Simulation summary

According to DFT (r2SCAN), Zr4Ag3In (P4/mmm) has a density of states within about 0.2 eV of the Fermi level of 0.960 states/eV per atom.
At the SCAN+rVV10 level, Al4InN5 (R-3m, No. 166) shows an electron effective mass of 0.54 m_e.
According to DFT (r2SCAN), Cd5SSe3Te (R3m) has an electron effective mass of 0.09 m_e.
At the DFT (r2SCAN) level, Br3CsSn (R-3c, No. 167) shows a volume of 39.3 Å³/atom.
According to DFT (r2SCAN), FrRuCl6 (R-3) (remark: not the ground state) has a hole mass (harmonic mean over directions) of 2.663 m_e, a shear modulus (Hill average) of 4.73 GPa, a Young's modulus (Hill average) of 12.34 GPa, an elastic constant C11 of 18.60 GPa, an elastic constant C12 of 6.98 GPa and an elastic constant C13 of 4.46 GPa.
At the hybrid DFT (HSE06) level, BrCl4Cs2OTa (I4mm, No. 107) shows a theoretical band gap of 3.50 eV.
According to DFT (PBEsol), GaHfSc2 (P4/mmm, No. 123) has a bulk modulus of 85 GPa.
Measurements on Nb3Au (Pm-3n) find a volume of 17.66 Å³/atom (diffraction). At the DFT-LDA level, Nb3Au (P4/mmm) shows a volume of 17.1 Å³/atom.
According to DFT (r2SCAN), AgMgSr (P4/nmm, No. 129) (in the unit cell of SrMgZn) has a resistivity at 300 K of 13.8 μΩ cm.
According to hybrid DFT (HSE06), MgPd2Pt (P4/mmm, No. 123) has a density of states within about 0.2 eV of the Fermi level of 0.558 states/eV per atom.
At the DFT (r2SCAN) level, As4Ba3In2 (C2/m, No. 12) shows a formation energy of -1.05 eV/atom.
At the r2SCAN+D4 level, CsLi2RbTe2 (P4mm, No. 99) shows a mean electronic relative permittivity of 4.188, a long-wavelength refractive index (mean over directions) of 2.046 and a birefringence (extraordinary less ordinary index) of -0.081.
At the DFT (r2SCAN) level, ZnC4H4SeS3 (P1, No. 1) shows a volume of 17.3 Å³/atom.
According to optB88-vdW, FH5Li6 (C2/m, No. 12) has a theoretical band gap of 4.42 eV.
At the DFT (PBEsol) level, AgCsMgS2 (Cmme, No. 67) (ε_biax = +1.5% in the (010) plane) shows a theoretical smallest direct gap of 2.353 eV.
According to DFT (PBEsol), FrBiBr6 (R-3) has a lowest optical phonon at the zone centre (negative if imaginary) of 18.64 cm⁻¹.
According to GFN1-xTB (tight binding), Al2As2In3P3 (R3m, No. 160) has a lowest optical phonon at the zone centre (negative if imaginary) of 22.74 cm⁻¹.
At the OFR2 level, HfW3 (P4/mmm, No. 123) (in the unit cell of HfNb3) shows a density of states within about 0.2 eV of the Fermi level of 0.978 states/eV per atom and a mean Fermi velocity of 4.871 10⁵ m/s.
According to hybrid DFT (HSE06), AlMnMo (I4mm, No. 107) has an elastic Debye temperature of 573.8 K.
At the DFT (PBEsol) level, LaC3O6H3 (R3m, No. 160) (remark: without LO-TO splitting) shows a highest zone-center phonon of 2910 cm-1.
At the PET-MAD-S 1.6 (machine-learned potential) level, CdMgSSe (I4_1md, No. 109) (remark: without LO-TO splitting) shows a highest zone-center phonon of 268 cm-1.
According to DFT (PBEsol), Mo2Ru3Ti (P4/mmm, No. 123) has a lowest optical phonon at the zone centre (negative if imaginary) of 87.09 cm⁻¹.
According to Stillinger-Weber (force field), Cd3SeTe3Zn (R3m, No. 160) ((10-10) biaxial strain, ε∥ = -2.25%, ε⊥ = 0) has an energy relative to the unstrained cell of 11.55 meV/atom and a mean in-plane stress, positive in tension of -2.753 GPa.
At the hybrid DFT (HSE06) level, AlGaN2 (Pmc2_1, No. 26) (ε_biax = -3% in the (001) plane) shows a volume of 10.4 Å³/atom.
At the hybrid DFT (HSE06) level, CdN2Ta (I4_1/amd, No. 141) shows a volume of 11.7 Å³/atom.
As measured, Ba2OTe (P4/nmm) has a = 5.034, c = 9.944 Å (single crystal, 200 K, single-crystal X-ray diffraction). At the DFT (r2SCAN) level, Ba2OTe (P4/nmm, No. 129) shows a lattice constant a of 5.072 Å, a lattice constant c of 10.06 Å, a density of 5.367 g/cm³, a mean distance to the nearest neighbour of 2.795 Å, a shortest distance from O to its first shell of neighbours of 2.445 Å and a longest distance from O to its first shell of neighbours of 2.689 Å.
At the hybrid DFT (HSE06) level, AlLuO6W (P312, No. 149) (in the unit cell of LaAlWO6) shows a theoretical band gap of 4.47 eV.
At the RS-DDH level, Ga2GeMgN4 (I-42m, No. 121) (-1.5% strain along [001], no Poisson relaxation) shows a theoretical band gap of 3.83 eV.
At the DFT (PBEsol) level, KO2Rh (Fd-3m, No. 227) shows a volume of 12.1 Å³/atom.
At the DFT (PBEsol) level, Ag2S2Sr (P-3m1, No. 164) (remark: without LO-TO splitting) shows a highest zone-center phonon of 259 cm-1.
According to vdW-DF3-opt1, Cl3Cs (R-3m, No. 166) (in the unit cell of CsBr3) has a theoretical smallest direct gap of 2.482 eV.
According to DFT (r2SCAN), Ge2Pd3PtSi2 (Amm2, No. 38) has a volume of 15.1 Å³/atom.